DFT results

[r2SCAN] Al3LiNaK5Ge2O12 [P1]: G-modulus = 32 GPa, modulus of elasticity in tension = 83 GPa
[r2SCAN] intermetallic TmAu2Cd [Fm-3m]: G-modulus = 28 GPa, modulus of elasticity in tension = 77 GPa
[r2SCAN] Nb4ZrSi2Sb [I4/mcm]: G-modulus = 110 GPa, modulus of elasticity in tension = 273 GPa
[r2SCAN+rVV10] lanthanum zirconium nitride (LaZrN2) [R-3m]: G-modulus = 120 GPa, modulus of elasticity in tension = 299 GPa
[r2SCAN] ordered BaSrTa1.5Nb0.5O7 [Cm]: G-modulus = 72 GPa, modulus of elasticity in tension = 183 GPa
[r2SCAN+rVV10] silver fluoride (Ag3F2) [Im-3m]: G-modulus = 7 GPa, modulus of elasticity in tension = 19 GPa
[r2SCAN] CaTa2Ru3 [P4/mmm]: G-modulus = 87 GPa, modulus of elasticity in tension = 218 GPa
[r2SCAN] calcium iron hafnium nitride (Ca7FeHf6N14) [P-1]: G-modulus = 128 GPa, modulus of elasticity in tension = 308 GPa
[r2SCAN] magnesium scandium zirconium nitride (MgScZrN3) [C2/m]: G-modulus = 147 GPa, modulus of elasticity in tension = 355 GPa
[r2SCAN] Hf2Sb [I4/mmm]: G-modulus = 31 GPa, modulus of elasticity in tension = 85 GPa
[r2SCAN] Sc2CoGe6 [C2/m]: G-modulus = 64 GPa, modulus of elasticity in tension = 159 GPa
[r2SCAN] intermetallic SmCuAl3 [P4/nmm]: G-modulus = 52 GPa, modulus of elasticity in tension = 131 GPa
[r2SCAN] Y8HfN11 [P4mm]: G-modulus = 63 GPa, modulus of elasticity in tension = 165 GPa
[r2SCAN] HfTeS [Pnma]: G-modulus = 45 GPa, modulus of elasticity in tension = 117 GPa
[r2SCAN+rVV10] cesium copper gold sulfide (Cs2Cu3Au3S4) [P-3m1]: G-modulus = 9 GPa, modulus of elasticity in tension = 24 GPa
[r2SCAN+rVV10] Be4TeSe3 [Pmm2]: G-modulus = 53 GPa, modulus of elasticity in tension = 128 GPa
[r2SCAN] sodium bismuth oxide (Na3BiO3) [I-43m]: G-modulus = 29 GPa, modulus of elasticity in tension = 71 GPa
[r2SCAN] Mo3Sb2O12 [Pbcn]: G-modulus = 9 GPa, modulus of elasticity in tension = 24 GPa
[r2SCAN] ordered Ga0.5Al0.5GeTe0.25Se0.75 [R3m]: G-modulus = 17 GPa, modulus of elasticity in tension = 43 GPa
[PBEsol] CsSc2S3 [P-3m1]: G-modulus = 41 GPa, modulus of elasticity in tension = 101 GPa
[r2SCAN] AlB2-type TaB2 [P6/mmm]: G-modulus = 210 GPa, modulus of elasticity in tension = 516 GPa; vs experiment: shear modulus = 228 GPa (powder), Young's modulus = 551 GPa (powder)
[r2SCAN] vanadium molybdenum carbide (VMoC) [Pnma]: G-modulus = 158 GPa, modulus of elasticity in tension = 396 GPa
[r2SCAN] orthorhombic perovskite AlScO3: G-modulus = 132 GPa, modulus of elasticity in tension = 331 GPa; vs experiment: shear modulus = 140 GPa (perovskite, isotropic aggregate)
[r2SCAN] intermetallic BaBe13 [P-3]: G-modulus = 32 GPa, modulus of elasticity in tension = 84 GPa